{"compound": "NbRb₂CsSe₃Te", "space_group": "Cm", "system": "+1% axial strain in the [010] direction", "method": "hybrid DFT (HSE06)", "lowest zone-center optical phonon frequency (negative if imaginary) [cm^-1]": 25.90}
{"compound": "wakefieldite (VYO₄)", "system": "ε_biax = -1.5% in the (001) plane", "method": "DFT (PBEsol)", "static dielectric constant ε0": 11.6, "experiment": "unstrained VYO4 (I41/amd): static permittivity 9.9 (polycrystal, microwave dielectric measurement)"}
{"compound": "ScGe₂NbO₈", "space_group": "I4̄", "method": "DFT (PBEsol)", "mean long-wavelength refractive index": 2.353, "birefringence n∥ − n⊥ relative to the optic axis": -0.110}
{"compound": "InTlCs₂F₆", "space_group": "Fm3̄m", "method": "OFR2", "calculated Eg^dir [eV]": 4.546}
{"compound": "ZnBeBr₄", "space_group": "I222", "method": "rVV10", "electron effective mass m* [m_e]": 0.38}
{"compound": "Mg2Zn4S2TeSe3", "space_group": "C2", "method": "DFT (r2SCAN)", "unit cell dimension a [Å]": 5.748, "unit-cell edge length b [Å]": 17.20, "cell length c [Å]": 5.746, "theoretical density [g/cm^3]": 4.319, "avg. NN distance rNN [Å]": 2.449, "cell angle beta (conventional cell) [°]": 90.24}
{"compound": "MoW₃Se₈", "space_group": "P6̄m2", "system": "using the W₃MoS₈ cell parameters", "method": "r2SCAN+rVV10", "lowest zone-center optical phonon frequency (negative if imaginary) [cm^-1]": 25.89}
{"compound": "NiIrSi₄", "space_group": "R3̄m", "method": "DFT (r2SCAN)", "unit cell dimension a [Å]": 3.911, "cell length c [Å]": 19.25, "theoretical density [g/cm^3]": 7.097, "avg. NN distance rNN [Å]": 2.362}
{"compound": "CuNa₂PS₄", "space_group": "I4̄2m", "method": "PET-OMat-S (machine-learned potential)", "lowest zone-center optical phonon frequency (negative if imaginary) [cm^-1]": 49.32}
{"compound": "Ni₂LuB₂C", "space_group": "I4/mmm", "system": "uniaxial ε_[001] = +1.5%, ε⊥ = 0", "method": "SCAN", "calculated band gap [eV]": 0.00, "experiment": "unstrained Ni2LuB2C (I4/mmm): band gap 0 eV (a metal, no gap)"}
{"compound": "Mg₃BN₃", "space_group": "P4/mmm", "method": "MACE-MPA-0 (machine-learned potential)", "remark": "without LO-TO splitting", "top zone-centre optical mode [cm^-1]": 1762}
{"compound": "ScCu4Cd", "space_group": "F-43m", "system": "+1.2% biaxial strain in the (110) plane", "method": "PET-MAD-S 1.6 (machine-learned potential)", "energy relative to the unstrained structure [meV atom⁻¹]": 2.438, "average in-plane normal stress (+ tensile, − compressive) [GPa]": 2.295}
{"compound": "SrSiAs₂", "space_group": "I4̄2d", "method": "DFT (PBEsol)", "V/N [A^3/atom]": 24.8}
{"compound": "Al₃NiCuRu", "space_group": "P3m1", "method": "DFT (r2SCAN)", "resistivity ρ at 300 K [uOhm cm]": 17.2}
{"compound": "GaInN₂", "space_group": "I4̄2d", "system": "ε_biax = +0.5% in the (001) plane", "method": "PBEsol on HSE06 bands with spin–orbit coupling", "orientation-averaged electron mobility at room temperature [cm² V⁻¹ s⁻¹]": 2272, "electron mobility at room temperature averaged over directions in the strained plane [cm² V⁻¹ s⁻¹]": 2314, "μn (300 K, normal to strain plane) [cm² V⁻¹ s⁻¹]": 2189, "directionally averaged hole mobility at room temperature [cm² V⁻¹ s⁻¹]": 88.50, "average hole mobility in the strained plane at room temperature [cm² V⁻¹ s⁻¹]": 77.66, "component of the hole mobility tensor normal to the strained plane at room temperature [cm² V⁻¹ s⁻¹]": 110.2}
{"compound": "VW3", "space_group": "P4/mmm", "method": "r2SCAN+D3(BJ)", "DOS near EF (about ±0.2 eV) [states/eV per atom]": 0.355, "mean Fermi velocity ⟨vF⟩ [10⁵ m/s]": 7.352, "intraband plasma frequency ωp (isotropic average) [eV]": 6.547, "ħω_p,ab [eV]": 6.474, "c-axis unscreened plasma energy [eV]": 6.691, "orientation-averaged ρλ product [10⁻¹⁶ Ω m²]": 10.51}
{"compound": "AlMnH₆", "space_group": "R3̄", "method": "DFT (PBEsol)", "calculated band gap [eV]": 0.00}
{"compound": "La2Au", "space_group": "Fm-3m", "method": "DFT (PBEsol)", "DOS near EF (about ±0.2 eV) [states/eV per atom]": 1.923, "C11 [GPa]": 69.13, "C12 [GPa]": 44.81, "C44 [GPa]": -10.06, "intraband plasma frequency ωp (isotropic average) [eV]": 4.591, "orientation-averaged ρλ product [10⁻¹⁶ Ω m²]": 8.917}
{"compound": "W₂InScO₈", "space_group": "P3̄m1", "method": "DFT (r2SCAN)", "V/N [A^3/atom]": 18.0}
{"compound": "Rh2PdZn3", "space_group": "P4/mmm", "method": "DFT (r2SCAN)", "DOS near EF (about ±0.2 eV) [states/eV per atom]": 0.365}
{"compound": "Cu₂S", "space_group": "Cmcm", "method": "DFT (PBEsol)", "V/N [A^3/atom]": 15.6, "experiment": "Cu2S (P43212): volume 15.02 Å³/atom (diffraction)"}
{"compound": "Sr₂Ba₂P₂O", "space_group": "I4/mmm", "system": "ε_biax = -1% in the (001) plane", "method": "evGW0@r2SCAN", "calculated Eg^dir [eV]": 1.393}
{"compound": "orthorhombic Cu₂GeSe₃", "system": "ε_biax = -1% in the (001) plane", "method": "AM05", "DOS near EF (about ±0.2 eV) [states/eV per atom]": 0.140}
{"compound": "BaCa2S3", "space_group": "Immm", "method": "hybrid DFT (HSE06)", "calculated band gap [eV]": 2.89}
{"compound": "PdB", "space_group": "P4/nmm", "method": "hybrid DFT (HSE06)", "remark": "doubtful: the k-mesh, or the interpolation on it, may be too coarse", "DOS near EF (about ±0.2 eV) [states/eV per atom]": 0.182, "mean Fermi velocity ⟨vF⟩ [10⁵ m/s]": 6.070}
{"compound": "NbNi2", "space_group": "Immm", "method": "DFT (PBEsol)", "lowest zone-center optical phonon frequency (negative if imaginary) [cm^-1]": 167.0, "EPC constant λ": 0.511, "conduction-electron mean free path at room temperature [nm]": 5.789}
{"compound": "NiNa₂O₂", "space_group": "R3̄m", "method": "DFT (PBEsol)", "V/N [A^3/atom]": 13.6, "experiment": "NiNa2O2 (Cmc21): volume 11.84 Å³/atom (diffraction)"}
{"compound": "CuAu-ordered AlGaAs₂", "space_group": "P4̄m2", "method": "mBEEF", "calculated band gap [eV]": 1.53}
{"compound": "SnHfSe₄", "space_group": "P2/m", "system": "using the HfTiSe₄ cell parameters", "method": "DFT (PBEsol)", "DOS near EF (about ±0.2 eV) [states/eV per atom]": 0.209}
{"compound": "LiSr2NTe", "space_group": "P4/mmm", "method": "DFT (r2SCAN)", "electron effective mass m* [m_e]": 0.23}
{"compound": "dolomite-type MgSrC₂O₆", "system": "ε_biax = +1% in the (0001) plane", "method": "r2SCAN+D3(BJ)", "lowest zone-center optical phonon frequency (negative if imaginary) [cm^-1]": 83.67, "⟨ε∞⟩": 2.623, "mean long-wavelength refractive index": 1.620, "birefringence n∥ − n⊥ relative to the optic axis": -0.172}
{"compound": "Sr2NbO4", "space_group": "I4/mmm", "method": "r2SCAN+SOC", "V/N [A^3/atom]": 14.6}